Computed values

Crystal & Symmetry & Case & experiment & Theory & Remark & Result \\
\hline
monoclinic Y2O3 & C2/m & - & Y2O3 (cubic, Ia-3): band gap = 5.6 eV & DD-r2SCANH & - & calculated largest gap near E_F 6.523 eV; calculated HOMO-LUMO gap 6.523 eV \\
Mn2NiO8 & - & Tc_{Mn} center in a sheet, 1 of 6 replaced & - & HSE12 & - & calculated largest gap near E_F 3.603 eV; calculated HOMO-LUMO gap 3.603 eV; total spin moment m_s of the cell 6 μ_B; largest single-site spin moment (m_max) 1.760 μ_B \\
MgYAu2 & P4/mmm & - & - & PBEsol & - & density of states within about 0.4 eV of the Fermi energy 0.510 states/eV per atom; Hill-averaged shear modulus G_H 34.05 GPa; isotropic Young's modulus in the Voigt–Reuss–Hill (VRH) scheme 90.58 GPa; C11 118.5 GPa; C12 64.66 GPa; C13 76.55 GPa \\
YInSe3 & P3m1 & Te_{Se} center (next to 1 In), 1 of 27 replaced & - & optB86b-vdW & doubtful: it includes the strain energy of another functional's geometry & substitution energy 0.8 eV \\
Y4SiSe3 & I4/mmm & (100) face, t_film = 14.3 Å & - & HSE06 & - & calculated band gap 0.0 eV \\
AuAg2 & P-62m & Cu_{Au} center (site 1 of 2), 1 of 9 replaced & - & PBEsol & - & substitution energy 0.3 eV \\
α-GaBr2 & - & (001) face, t_film = 5.0 Å & - & SOGGA & - & calculated band gap 3.3 eV \\
VRh & P4/mmm & - & - & MS-B86bl & - & density of states within about 0.2 eV of the Fermi energy 1.048 states/eV per atom; average electron speed at the Fermi level 4.500 10⁵ m/s \\
Pd2Ni & Immm & - & - & PET-OMat-S (machine-learned potential) & - & Hill-averaged shear modulus G_H 51.93 GPa; isotropic Young's modulus in the Voigt–Reuss–Hill (VRH) scheme 141.3 GPa; polycrystalline Poisson's ratio ν (Hill average) 0.360; speed of sound (longitudinal, polycrystalline) 4.698 km s⁻¹; shear sound speed (polycrystalline) 2.195 km s⁻¹; Debye temperature (elastic) 305.7 K \\
HfW3C4 & C2/m & - & - & MACE-MPA-0 (machine-learned potential) & - & lowest optical-branch frequency at the BZ center (negative for an imaginary mode) -25.45 cm⁻¹ \\
TiAg2 & P6/mmm & Cd_{Ag} center, 1 of 18 replaced & - & vdW-DF2 & doubtful: it includes the strain energy of another functional's geometry & substitution energy -0.1 eV \\
AgGaP2S6 & C2 & 2D sheet, 1 layer thick & - & r2SCAN+D3(BJ) & - & E_vac − E_CBM 4.3 eV \\
Rh8Ni6SnGe & Cmmm & - & - & r²SCAN & doubtful & ΔH_f -0.1 eV atom⁻¹ \\
LuFe4Ge2 & P42/mnm & (100) face, t_film = 10.5 Å & - & PBEsol & - & average nearest-neighbour interatomic distance 2.373 Å; vertical distance between the film's topmost and bottommost nuclei 10.27 Å; shortest interatomic distance d_min 2.234 Å \\
Be2SnSiSb2As2 & P1 & - & - & PET-MAD-S 1.6 (machine-learned potential) & - & B_0 62 GPa \\
Ta3W2N5 & P-6m2 & V_{N} (q = 0) center (site 2 of 3), calculated in a cell of 40 atoms & - & HISS & - & density of states within about 0.4 eV of the Fermi energy 0.226 states/eV per atom \\
Y3Cu & P4/mmm & (110) face, t_film = 9.8 Å & - & HSE06 & doubtful: it includes the strain energy of another functional's geometry & surface energy σ 0.9 J m⁻² \\
CsIBr & Cm & - & - & r²SCAN & - & ΔH_f -1.4 eV atom⁻¹ \\
4H-AgI & P63mc & 2D sheet, 2 monolayers & - & HISS & - & ionization potential 6.7 eV \\
Co2ZrSi2 & I4/mmm & Ge_{Co} center, 1 of 10 replaced & - & HSE06 & doubtful: it includes the strain energy of another functional's geometry & substitution energy 2.3 eV \\
FeRh2Se4 & P-1 & Cu_{Fe} center, 1 of 4 replaced & - & r²SCAN & doubtful & substitution energy 0.3 eV \\
V3PtN & Pm-3m & - & - & HSE06 & - & density of states within about 0.4 eV of the Fermi energy 0.648 states/eV per atom \\
Cu3Au-type Ni3In & - & (311) face, t_film = 6.7 Å & - & PET-OMat-S (machine-learned potential) & - & surface energy σ 1.6 J m⁻² \\
Sc5CSe4 & I4/m & - & - & r²SCAN & - & unit-cell edge length a 8.463 Å; lattice parameter c 5.312 Å \\
WSi & - & (101) film, about 11 Å thick & - & MS0 & - & electron work function 4.7 eV \\
PtGaGe & F-43m & (110) surface, 4.2 Å film & - & HSE12s+SOC & doubtful: it includes the strain energy of another functional's geometry & surface energy σ 1.1 J m⁻² \\
SrZnO2 & Pna21 & - & SrZnO2 (Pnma): band gap = 3.95 eV (nanostructure, optical absorption edge) & HISS & - & calculated band gap 4.5 eV \\
MgZn6Se7 & R3m & V_{Se} (q = 0) center (site 6 of 7), vs. pure elements, 42 atoms/cell & - & PET-OMat-S+D3(BJ) (machine-learned potential) & - & formation enthalpy 3.5 eV \\
LiAl5S4Se4 & P-42m & - & - & HSE06 & - & D_calc 3.052 g cm⁻³; average nearest-neighbour interatomic distance 2.307 Å; unit-cell edge length a 5.298 Å; lattice parameter c 11.36 Å; average distance between Al and its 4 nearest neighbours 2.348 Å \\
Sn3Ge3Se4Te2 & Cm & I_{Te} center (next to 4 Ge and 2 Sn), 1 of 6 replaced & - & BLYP & - & calculated largest gap near E_F 0.307 eV; calculated HOMO-LUMO gap 0.000 eV \\
RbO2 & C2/c & (010) surface, 4.5 Å film & - & HSE06 & doubtful & calculated band gap 0.8 eV \\
AlNbO4 & I41md & Hg_{Al} center, 1 of 6 replaced & - & r2SCAN+rVV10 & doubtful: it includes the strain energy of another functional's geometry & substitution energy 9.6 eV \\